Computed values

Compound	Symmetry	System	Method	Remark	Result	measured
monoclinic ZrTi$_{3}$Ni$_{4}$In$_{2}$Sb$_{2}$	C2	-	HSE06	-	mean interatomic distance between titanium and its 4 nearest neighbouring atoms 2.561 Å; mean interatomic distance between zirconium and its 4 nearest neighbouring atoms 2.612 Å	-
Ga4Se3S	Pmc21	sheet, 2 layers	rVV10	doubtful	EA 4.60 eV	-
trigonal W$_{3}$SnS$_{7}$Se	P3m1	neutral interstitial F, 36-atom supercell	r2SCAN+SOC	-	near-Fermi-level density of states (DOS, window half-width ≈ 0.4 eV) 0.120 states/eV per atom	-
monoclinic Hf$_{3}$S$_{2}$Se$_{3}$Te	Cm	nanosheet, 1-layer-thick film	HSE06+D3	-	nearest-neighbor distance averaged over all atoms 2.611 Å; thickness d from the bottommost to the topmost atom 3.496 Å; unit-cell edge length a 3.740 Å; cell length b 19.38 Å	-
tetragonal TiTaSn$_{4}$	I4/mcm	Ti-site Hf, 1 out of 4	r2SCAN+SOC	doubtful: it includes the strain energy of another functional's geometry	substitution energy E$_{sub}$ 0.05 eV	-
ZrCl	-	neutral Cl vacancy in a sheet, in the zirconium-rich limit, using a cell of 36 atoms	SevenNet-l3i5 (machine-learned potential)	-	energy of formation 0.35 eV	-
cubic YRuZn$_{4}$	F-43m	neutral Y vacancy, relative to the pure elements, supercell of 24 atoms	r²SCAN	-	energy of formation 4.57 eV	-
monoclinic PtSTe	Pm	S-site Se (site 3 of 4), 1 out of 16	optB88-vdW	doubtful: it includes the strain energy of another functional's geometry	substitution energy E$_{sub}$ 0.11 eV	-
tetragonal Y$_{2}$MnAsO$_{8}$(100) slab	I-4m2	film 7.1 angstroms in thickness	r²SCAN	-	magnetic moment 0.17 μ_B/atom	-
cubic Al$_{2}$Ge$_{2}$O$_{7}$	Fd-3m	-	GGA-PBEsol	-	cell volume per atom 9.3 Å³/atom	Al2Ge2O7 (C2/c): volume = 11.39 Å³/atom (diffraction)
hexagonal Mn$_{3}$Sn	P6$_{3}$/mmc	Sn-site Cd, 1 out of 6	LDA	-	near-Fermi-level density of states (DOS, window half-width ≈ 0.4 eV) 1.415 states/eV per atom; spin polarisation near the Fermi level 25.46 %; net magnetic moment of the simulation cell (spin only) 31.13 Bohr magnetons; largest on-site spin moment 1.848 Bohr magnetons	-
Y2Sb	P4/nmm	(100) surface, 6.6 Å film	GGA-PBEsol	-	near-Fermi-level density of states (DOS, window half-width ≈ 0.2 eV) 1.266 states/eV per atom	-
orthorhombic TiIrSi	Pnma	Ti-site Sc, 1 out of 8	MVS	-	near-Fermi-level density of states (DOS, window half-width ≈ 0.4 eV) 0.550 states/eV per atom	-
tetragonal Ba$_{2}$MgCu$_{3}$As$_{4}$	P-4m2	neutral Cu vacancy (5-fold site), relative to the pure elements, supercell of 30 atoms	r²SCAN	-	energy of formation 0.56 eV	-
Ti6Al2C	Fm-3m	(111) surface, 4.7 Å film	HSE06	doubtful: it includes the strain energy of another functional's geometry	surface formation energy 1.87 J/m²	-
MgIr$_{2}$Sn$_{2}$	-	(10-10) thin film, thickness: approx. 12 Å, indexing: ordered cell, substitution: Ru for outermost Ir	r²SCAN	-	near-Fermi-level density of states (DOS, window half-width ≈ 0.2 eV) 0.519 states/eV per atom	-
Mg2HfSnO6	R3	Lu substituting for Hf, 1 in 4	r²SCAN	doubtful	substitution energy E$_{sub}$ 3.18 eV	-
triclinic Na$_{3}$Sr$_{3}$La$_{3}$O$_{2}$F$_{16}$	P1	middle dopant pair	HISS	-	calculated electronic gap between occupied and empty levels 4.938 eV; net magnetic moment of the simulation cell (spin only) 2 Bohr magnetons; largest on-site spin moment 0.918 Bohr magnetons	-
orthorhombic Ti$_{2}$AgAu$_{3}$	Imma	-	r²SCAN	-	near-Fermi-level density of states (DOS, window half-width ≈ 0.4 eV) 0.460 states/eV per atom	-
monoclinic PdTeSe(010) slab	P2$_{1}$/m	film 7.8 angstroms in thickness	r2SCAN+SOC	-	near-Fermi-level density of states (DOS, window half-width ≈ 0.2 eV) 0.521 states/eV per atom	-
orthorhombic SrPdPb$_{3}$	Fmm2	-	HSE06	-	near-Fermi-level density of states (DOS, window half-width ≈ 0.4 eV) 0.328 states/eV per atom	-
monoclinic La$_{2}$NiAgZn(001) slab	P2$_{1}$/m	film 13.8 angstroms in thickness	HSE06	-	near-Fermi-level density of states (DOS, window half-width ≈ 0.2 eV) 0.620 states/eV per atom	-
monoclinic PdNb$_{2}$Te$_{4}$Se$_{2}$	Cm	-	r2SCAN+rVV10	-	cell volume per atom 25.6 Å³/atom	-
anatase TiO$_{2}$	-	Ti-site K, 1 out of 10	r²SCAN	-	substitution energy E$_{sub}$ 12.03 eV	-
tetragonal MgCd$_{6}$ZnSe$_{8}$	P-42m	neutral Cd vacancy (site 1 of 3), relative to the pure elements, supercell of 32 atoms	HSE06	doubtful: it includes the strain energy of another functional's geometry	energy of formation 4.62 eV	-
rhombohedral HgZn$_{3}$S$_{4}$	R3m	neutral S vacancy (site 4 of 8), relative to the pure elements, supercell of 48 atoms	LDA	doubtful: it includes the strain energy of another functional's geometry	energy of formation 4.63 eV	-
SrCa2ZnN	Pmmm	C substituting for N, 1 in 6	MACE-MPA-0 (machine-learned potential)	-	substitution energy E$_{sub}$ 3.15 eV	-
CdSe	-	(10-10) film, about 11 Å thick	HSE06@PBE	-	calculated E$_{gap}$ 1.94 eV	-
La2NiAu3Ge4	P-4m2	neutral Ge vacancy (site 2 of 3), 30-atom cell, from the pure elements	AM05	doubtful: it includes the strain energy of another functional's geometry	energy of formation 0.88 eV	-
Cs2NaInBr6	Fm-3m	neutral Br vacancy, 30-atom cell, from the pure elements	r²SCAN	-	energy of formation 2.82 eV	-
NiAgCu2	I4/mmm	(100) surface, 3.7 Å film	WC	doubtful: it includes the strain energy of another functional's geometry	surface formation energy 1.76 J/m²	-
rhombohedral WMoSe$_{4}$	R3m	neutral Mo vacancy, 24-atom supercell	r2SCAN+rVV10	-	average outward movement of the atoms coordinating the defect site -0.041 Å; largest displacement magnitude among host-lattice atoms 0.050 Å	-